Simulation summary

Li2HCl [P4/mbm] by r²SCAN -> calculated E$_{gap}$ 3.4 eV
ZrHfS$_{4}$, ultrathin sheet by HSE06@PBE -> calculated E$_{gap}$ 2.2 eV
Ni$_{5}$Fe$_{3}$Mn$_{2}$ [P2/m], (001) plane strained biaxially by -3% by PBE -> calculated E$_{gap}$ 0.0 eV
Ta$_{5}$MoHf$_{4}$Si$_{6}$ [P3] by PBEsol -> calculated E$_{gap}$ 0.0 eV
Na$_{2}$S$_{3}$ (sodium trisulfide) [Cmc2$_{1}$], keeping the Na$_{2}$Se$_{3}$ lattice by r2SCANh -> calculated E$_{gap}$ 2.0 eV
HfTiO4 [Cm], +3% biaxial strain in the (010) plane, other dimensions held by PW91 -> calculated E$_{gap}$ 3.0 eV; vs experiment: HfTiO4 (orthorhombic, Pbcn): optical gap 3.42 eV (nanostructure, nanocrystalline sputtered film, allowed indirect transition, optical transmission)
Ba2BiNbO6 [Amm2] by HSE06@PBE -> calculated E$_{gap}$ 1.6 eV; vs experiment: Ba2BiNbO6 (double perovskite, R-3): band gap 2.8 eV (film, 300 K, UV-vis-NIR absorption)
ZnCaCl$_{4}$, ultrathin sheet by HSE06@PBE -> calculated E$_{gap}$ 5.5 eV